DFT results

[PBEsol+DMFT at 600 K with a fixed double counting, paramagnetic] Fe6Ge5 [C2/m]: PM-state E_gap (DMFT) = 0.0 eV, DFT+DMFT mass enhancement factor = 2.83, Sommerfeld constant per formula unit calculated within DMFT = 166.0 mJ/(mol K²), largest equal-time local moment along one axis in DMFT = 2.11 μ_B, largest persistent on-site moment along one axis in the paramagnetic DMFT solution = 1.38 μ_B
[HSE] MnC₄H₂N₈·6H₂O [P-1]: calculated smallest valence-to-conduction band separation at the same k-point = 2.18 eV
[r²SCAN] Mn4FeGe3 [P-31m]: magnetic moment = 1.9 μB/atom [experiment: Mn0.8Fe0.2Ge0.6 (alloy, P63/mcm): saturation moment per atom = 1.469 μB (saturation moment per metal atom)]
[r²SCAN] SbAs [R3m]: V/N = 27 Å³/atom [experiment: SbAs (R-3m): volume = 25.35 Å³/atom (diffraction)]
[HSE] AgLiF₂ [R-3m]: calculated E_g = 3.3 eV
[r²SCAN+rVV10] LiMnO4 [P21/c]: shear modulus = 20 GPa, Young modulus = 51 GPa
[r²SCAN] CuCaP [P6₃/mmc]: negative of the reaction energy (−ΔE_r) with solid S = 2.30 eV per S atom, first-stage gravimetric S uptake capacity = 11.9 %
[r²SCAN] ZnMgSi₂P₄ [I-4]: shear modulus = 47 GPa, Young modulus = 119 GPa
[diffusion Monte Carlo on cohesion (with LDA's fixed nodes, against r²SCAN)] NaSi₂O₅H [C2/m]: cohesive energy correction ΔE_coh from diffusion quantum Monte Carlo = -0.02 eV per atom
[r²SCAN] TaPt2 [Cmcm]: shear modulus = 85 GPa, Young modulus = 231 GPa
[r²SCAN] ZrScSb [I4/mmm], spin polarisation off: V/N = 22 Å³/atom
[r²SCAN] NiCaGeN [P4/nmm]: V/N = 15 Å³/atom
[r²SCAN] ThCoGa4 [Cmcm]: shear modulus = 56.4 GPa, Young modulus = 144 GPa
[r²SCAN] BiPtMg [F-43m]: energy of the PbFCl-type phase relative to this phase = 139 meV per atom
[r²SCAN] TiZr₃O₈ [I-42m]: V/N = 11 Å³/atom
[HSE] Sb₂SiTe₄ [R-3m]: calculated smallest valence-to-conduction band separation at the same k-point = 0.44 eV
[r²SCAN+rVV10] SnLiS₂(11-20) surface [R-3m]: E_vac − E_F = 4.6 eV
[the RPA on formation and cohesion (on r²SCAN's orbitals)] tetragonal InAgSe₂ (remark: from fcc In): RPA formation energy = -0.499 eV per atom [experiment: formation enthalpy = -241.8 kJ/mol]
[G0W0 with the Bethe-Salpeter equation (from r²SCAN)] Ba2ZnWO6 [Fm-3m]: calculated E_g^opt (G0W0+BSE) = 3.91 eV, lowest G₀W₀-BSE excitation energy at Q = 0 = 3.97 eV, calculated exciton binding energy included in the optical gap = 0.90 eV
[r²SCAN] Ca₃PCl₃(110) surface [Pm-3m]: surface energy γ = 0.6 J/m²
[r²SCAN] GaRh₅Zr₂(100) surface [P4/mmm]: surface energy γ = 2.3 J/m²
[r²SCAN] AlNiCa₂O₅(011) surface [Ima2]: surface energy γ = 1.5 J/m²
[r²SCAN] ZnTiHfN [Cmcm]: volumetric mass density = 9.30 g/cc, decomposition energy (negative if stable) = -13 meV per atom, energy of cohesion = 5.51 eV per atom, density of states at the Fermi energy = 0.44 per eV per atom
[PBEsol+DMFT at 600 K with a fixed double counting, paramagnetic] Ti5NbC6 [C2/m]: PM-state E_gap (DMFT) = 0.0 eV, DFT+DMFT mass enhancement factor = 1.06, Sommerfeld constant per formula unit calculated within DMFT = 6.3 mJ/(mol K²), largest equal-time local moment along one axis in DMFT = 1.64 μ_B, largest persistent on-site moment along one axis in the paramagnetic DMFT solution = 0.06 μ_B